First-principles data

| Crystal | Symmetry | System | Method | Result | observed |
|---|---|---|---|---|---|
| alpha-quartz SiO2 | - | (0001) biaxial strain, ε = +2% | HSE06@PBE | calculated smallest direct gap 7.877 eV | unstrained SiO2 (P42/mnm): optical gap = 8.75 eV (single crystal, 290 K, optical absorption threshold) |
| β-PdCu | - | at a pressure of 20 GPa | DFT (PBEsol) | lattice constant a 2.877 Å; density 11.85 g/cm³; mean distance to the nearest neighbour 2.492 Å; shortest distance from Cu to its first shell of neighbours 2.492 Å; longest distance from Cu to its first shell of neighbours 2.492 Å; change in volume -8.264 % | PdCu (CsCl type, Pm-3m) at ambient pressure: a = 2.994 Å |
| hexagonal ReB2 | P6_3/mmc | +1% strain applied along the [0001] axis | DFT (r2SCAN) | calculated band gap 0.00 eV | - |
| OsO2 | P42/mnm | at 2.5 GPa | DFT (PBEsol) | lattice constant a 4.456 Å; lattice constant c 3.189 Å; density 11.66 g/cm³; mean distance to the nearest neighbour 1.947 Å; shortest distance from Os to its first shell of neighbours 1.947 Å; longest distance from Os to its first shell of neighbours 1.998 Å | OsO2 (rutile, P42/mnm) at ambient pressure: density = 11.4 g/cm³; OsO2 (tetragonal, P42/mnm) at ambient pressure: a = 4.51, c = 3.19 Å |
| TiMoCo6 | P-6m2 | - | SevenNet-l3i5 (machine-learned potential) | volume 11.5 Å³/atom | - |
| 2H-ZnSe | - | at a pressure of 1 GPa | DFT (PBE) | volume 23.2 Å³/atom | ZnSe (P63mc) at ambient pressure: volume = 22.39 Å³/atom (diffraction) |
| TiC | Fm-3m | lattice fixed to that of ZrC | DFT (r2SCAN) | density of states within about 0.2 eV of the Fermi level 0.152 states/eV per atom; mean Fermi velocity 6.088 10⁵ m/s; shear modulus (Hill average) 77.46 GPa; Young's modulus (Hill average) 172.6 GPa; elastic constant C11 115.9 GPa; elastic constant C12 53.88 GPa | unstrained TiC (NaCl type, Fm-3m): Young's modulus = 451 GPa (298 K); unstrained TiC (face centered cubic, Fm-3m): shear modulus = 186 GPa |
| NaNCO | R3m | - | DFT (PBEsol) | hole mass (harmonic mean over directions) 2.434 m_e | - |
| Cu2ICl | P-4m2 | - | GFN1-xTB (tight binding) | hole mass (harmonic mean over directions) 1.481 m_e | - |
| Ti2MoB6 | R-3m | - | DFT (PBEsol) | bulk modulus 288 GPa | - |
| Cr3Si-type Mo3Al | - | - | DFT (PBE) | density of states within about 0.2 eV of the Fermi level 0.425 states/eV per atom | - |
| fcc Ir | Fm-3m | +3% biaxial strain in the (001) plane, other dimensions held | DFT (r2SCAN) | density of states within about 0.2 eV of the Fermi level 0.966 states/eV per atom; mean Fermi velocity 7.598 10⁵ m/s; Drude plasma energy (mean over directions) 10.18 eV; Drude plasma energy (in the basal plane) 10.24 eV; Drude plasma energy (along c) 10.04 eV; resistivity times mean free path, ρλ (mean over directions) 3.886 10⁻¹⁶ Ω m² | Ir (Fm-3m): product of resistivity and mean free path = 3.8 10⁻¹⁶ Ω m² (film, 295 K, by Fuchs' model, Fuchs-Sondheimer fit of resistivity against thickness) |